Computed values

B20 GaPd was studied in DFT (PBE), where its lattice constant a equals 4.961 Å. Experimentally, it has a = 4.89 Å (FeSi type).

cotunnite-type BaBr2 was studied in DFT-LDA, where its lattice constant a equals 8.020 Å, its lattice constant b equals 4.809 Å and its lattice constant c equals 9.709 Å. Experiment gives it a = 8.276, b = 4.956, c = 9.919 Å (diffraction, on the paper's own axes).

Within DFT (PBEsol), L21 Ru2SiV is found to have a lattice constant a of 5.871 Å.

Within DFT-LDA, I3KO13V2 in Ima2 is found to have a lattice constant a of 13.653 Å, a lattice constant b of 9.914 Å and a lattice constant c of 7.644 Å. When it is measured, a = 14.136, b = 10.201, c = 8.064 Å (293 K, diffraction, on the paper's own axes).

Within r2SCAN meta-GGA, BiISe in Pnma is found to have a lattice constant a of 8.969 Å, a lattice constant b of 4.256 Å and a lattice constant c of 11.030 Å. As measured, it has a = 8.697, b = 4.221, c = 10.574 Å (293 K, diffraction, on the paper's own axes).

Within PBE+D3, MnPSe3 in R-3 (remark: D3 may have made this false) is found to have a lattice constant a of 6.285 Å and a lattice constant c of 19.427 Å. Experimentally, it has a = 6.38 Å.

Within r²SCAN+rVV10, Cl4Cs2Cu in Pnma is found to have a lattice constant a of 9.673 Å, a lattice constant b of 7.490 Å and a lattice constant c of 12.200 Å. In experiments on it, a = 9.769, b = 7.607, c = 12.381 Å (diffraction, on the paper's own axes).

sulvanite Cu3NbS4 in P-43m was studied in r²SCANh, where its lattice constant a equals 5.498 Å. As measured, Cu3NbS4 (P-43m) has a = 5.501 Å (powder XRD).

Within PBE+D3, L21 GaHfNi2 is found to have a lattice constant a of 6.023 Å. Measurements on it find a = 6.045 Å (diffraction).

O6RbTe2Y in Pnma was studied in r²SCAN+D3, where its lattice constant a equals 13.656 Å, its lattice constant b equals 6.065 Å and its lattice constant c equals 8.460 Å. Experimentally, O6RbTe2Y (Pnma) has a = 13.728, b = 6.041, c = 8.632 Å (298 K, diffraction, on the paper's own axes).

Within B3LYP, GeTe4Zr in Cmc21 (remark: it relaxed far from the starting structure) is found to have a lattice constant a of 4.097 Å, a lattice constant b of 30.161 Å and a lattice constant c of 11.349 Å. Experimentally, it has a = 3.986, b = 15.95, c = 11.021 Å (orthorhombic layered, single crystal XRD, on the paper's own axes).

Within revPBE+D3, skutterudite As3Ir is found to have a lattice constant a of 8.455 Å. When it is measured, a = 8.467 Å (skutterudite, 298 K).